Calculated properties

compound & symmetry & case & method & remark & result & lab value \\
\hline
MgO & - & ε$_{biax}$ = +2.4% in the (111) plane, all other strains zero & PBE & - & static dielectric constant κ 12.7 & unstrained MgO (Fm-3m): static permittivity 9.8 (at 10 GHz) \\
Cr$_3$Pt & P6$_3$/mmc & - & PET-OMat-S (machine-learned potential) & - & energy difference ΔE with respect to the Pm-3n phase -8.200 meV per atom & - \\
Al$_2$AsP & R3m & +0.5% isotropic strain within the (0001) plane & SevenNet-l3i5 (machine-learned potential) & - & strain energy per atom 0.534 meV per atom; avg. in-plane stress (+ = tension) 0.796 GPa & - \\
GeSiO4 & P63mc & - & MS2 & - & calculated band gap 4.70 eV & - \\
Al$_4$Ir$_2$NiPt & Pm & keeping the Ir$_2$PtNiSi$_4$ lattice & PBEsol & - & ⟨d$_{NN}$⟩ 2.425 Å; average distance from the Al site to its 8 nearest neighbors 2.530 Å & - \\
PtCoGeSi & Pm & - & PET-OMAD-S (machine-learned potential) & - & mean atomic volume 13.7 Å³/atom & - \\
O$_2$Si & C2 & - & PBEsol & - & minimum distance from O to its nearest neighbors 1.611 Å; maximum first-shell bond length around oxygen 1.643 Å & - \\
Al$_2$AsGaP$_2$ & P3m1 & +1.5% isotropic strain within the (10-10) plane & GW (G0W0@PBE) & - & calculated band gap 1.48 eV & - \\
Mg7ZnO8 & P2/m & +1.2% shear strain between [100] and [010] & LDA & - & calculated band gap 3.90 eV & - \\
BiN$_4$O$_4$Ta$_3$ & Cm & - & LDA+U & doubtful & hole conductivity effective mass (directional harmonic mean) 1.083 m0 & - \\
Fe$_3$MnO$_{16}$P$_4$ & Pm & - & PBE+U & - & max. atomic spin moment m$_s$ 4.340 μ_B & - \\
ScPb2TaO6 & Pmm2 & +1% uniaxial strain along [001] & MACE-MPA-0 (machine-learned potential) & - & strain energy per atom 0.277 meV per atom; longitudinal stress in uniaxial tension (+) or compression (−) 0.589 GPa & - \\
InB4N3As2 & Cm & - & r2SCAN+D3(BJ) & - & electron effective mass m* 0.47 m0 & - \\
AgCoVY & Amm2 & - & SevenNet-0 (machine-learned potential) & without LO-TO splitting & highest phonon wavenumber at q = 0 (without LO–TO splitting) 250 cm⁻¹ & - \\
tetragonal CaTiO3 & I4/mcm & +1.5% uniaxial strain along [100] & PBE & - & unit-cell edge length c 7.801 Å; theoretical density 3.911 g cm⁻³; ⟨d$_{NN}$⟩ 2.057 Å; minimum distance from Ti to its nearest neighbors 1.950 Å; maximum first-shell bond length around titanium 1.979 Å; mean ε$_{trans}$ -0.350 % & unstrained CaTiO3 (perovskite, Pnma): density 4.01 g/cm³ (from specific gravity); unstrained CaTiO3 (tetragonal, I4/mcm): a = 5.498, c = 7.783 Å (high-temperature phase, between 1498 and 1634 K) \\
Ga$_7$InSSe$_7$ & P3m1 & under +1.5% shear between [1-100] and [0001] & LDA & - & electron effective mass m* 0.11 m0 & - \\
HfN$_3$Ru$_2$ & P-3m1 & - & PBEsol & doubtful & formation energy from the elements -0.29 eV atom⁻¹ & - \\
InAlBi2 & P-4m2 & +0.8% biaxial strain in the (001) plane & PBE & - & out-of-plane strain ε$_⊥$ for the (001) orientation -0.848 % & - \\
willemite-II N$_4$Si$_3$ & I-43d & -0.5% isotropic strain within the (111) plane & HSE06@PBE & - & calculated direct gap E$_g$,dir 5.674 eV & unstrained N4Si3 (Fd-3m): band gap 4.85 eV (powder, soft X-ray emission and absorption) \\
alumotantite (AlO$_4$Ta) & - & - & PBE & - & hole conductivity effective mass (directional harmonic mean) 1.533 m0 & - \\
Al$_8$CuRh$_2$Ti & Cmmm & under uniaxial strain of +3% in the [001] direction, other dimensions fixed & PBE & - & ⟨d$_{NN}$⟩ 2.614 Å; minimum distance from Rh to its nearest neighbors 2.605 Å; maximum first-shell bond length around rhodium 2.731 Å & - \\
AlInGa2O6 & R3 & - & LDA & - & electron effective mass m* 0.25 m0 & - \\
CdSe$_2$Zn & R3m & +4.5% isotropic strain within the (0001) plane & PBEsol & - & lattice parameter along the a axis 4.320 Å; unit-cell edge length c 19.78 Å; theoretical density 5.232 g cm⁻³; ⟨d$_{NN}$⟩ 2.523 Å; minimum distance from Zn to its nearest neighbors 2.438 Å; maximum first-shell bond length around zinc 2.575 Å & - \\
PPbSbSn & R3m & - & revPBE+D3(BJ) & - & mean atomic volume 35.6 Å³/atom & - \\